At the r²SCAN level, AuC2TaTi2 in P6_3/mmc, no. 194 shows an E_f of -0.81 eV/atom. At the PBEsol level, the (01-15) face of GaNiSn in R-3m, no. 166 (non-spin-polarized) shows an E_vac − E_F of 4.41 eV. According to r²SCAN, Ag2BiCuAl4O12 in Immm has a net magnetization of 0.00 μ_B/atom. At the r2SCAN+rVV10 level, NaS2Sc in R-3m, no. 166 shows a bulk modulus of 59 GPa. At the RPBE level, the (0001) face of B5Mg2V in R-3m, no. 166 (slab: large) shows a Cl adsorption energy (RPBE) of -1.62 eV, an energy of adsorption of OH (GGA-RPBE) of -1.63 eV and a DFT-RPBE adsorption energy of atomic chlorine minus that of OH of 0.02 eV. At the r²SCAN level, NaTa11B4Bi2 in Pmmm shows a bulk modulus of 128 GPa. According to r2SCAN+U, Mg3CdV4F16 in Imm2 (remark: the magnetic order is undecided) has a maximum local magnetic moment of 2.29 μB, a magnetization of 0.00 T and a magnetic energy difference ΔE = E_other − E_FM (lowest-energy other order) of -1 meV per magnetic atom. According to r²SCAN, BiHf6Te in P4/mmm, no. 123 has a ρ_calc of 13.23 g/cm3, an energy above the lowest-energy combination of other phases of 84 meV atom⁻¹, a cohesive energy of 5.55 eV/atom and a DOS at E_F of 0.79 per eV per atom. At the HSE06 level, Cu2HfK2Te4 in P4_2/mcm, no. 132 shows a calculated band gap of 1.96 eV. According to r²SCAN, LiO8V3 in P2_1/m, no. 11 has an E_f of -2.52 eV/atom. According to r2SCAN+rVV10, the (11-23) face of Be3Te4Zn in R3m, no. 160 has a γ_surf of 0.65 J/m^2. At the r²SCAN level, AlCr3O6 in R3 shows a rigidity modulus of 131 GPa and a Young's modulus of 332 GPa. According to r²SCAN, wurtzite AsB in P6_3mc, no. 186 has a rigidity modulus of 139 GPa and a Young's modulus of 314 GPa. As measured, AsB (cubic, F-43m) has a shear modulus of 128 GPa and a Young's modulus of 388 GPa (single crystal). According to HSE06, Dy4O12Sn3 in P-1, no. 2 (remark: 4f levels left out) has a calculated band gap of 4.38 eV. According to r²SCAN, FeNi3Si8 in Pm-3m has a ρ_calc of 4.95 g/cm3, an energy above the lowest-energy combination of other phases of -30 meV atom⁻¹, a cohesive energy of 5.03 eV/atom and a DOS at E_F of 0.17 per eV per atom. At the r²SCAN level, the (001) face of AgBa2F2Hg2RbS2Se2 in C2/m, no. 12 shows a γ_surf of 0.31 J/m^2. At the r²SCAN level, Au14Ba13Sb14 in P-3, no. 147 shows an E_f of -1.01 eV/atom. According to HSE06, CsScSe2 in R-3m, no. 166 has a calculated band gap of 2.23 eV. At the HSE06 level, chalcopyrite AgAlS2 in I-42d shows a calculated E_g (direct) of 3.19 eV. When AgAlS2 (I-42d) is measured, the band gap is 3.13 eV (single crystal, room-temperature gap). At the r2SCAN+rVV10 level, AgBaFS in P4/nmm, no. 129 shows an E_f of -2.30 eV/atom. At the r2SCAN+rVV10 level, AlGeKNi2 in P4/nmm, no. 129 shows an E_f of -0.30 eV/atom. According to r²SCAN, the (111) face of AsCo2GaTa2 in I-42d, no. 122 (non-spin-polarized) (remark: may be polar) has a γ_surf of 2.65 J/m^2. According to r²SCAN, Ga3Ni2 in P-3m1, no. 164 has a bulk modulus of 144 GPa. According to HSE06, rock-salt BaS in Fm-3m, no. 225 has a net magnetization of 0.00 μ_B/atom.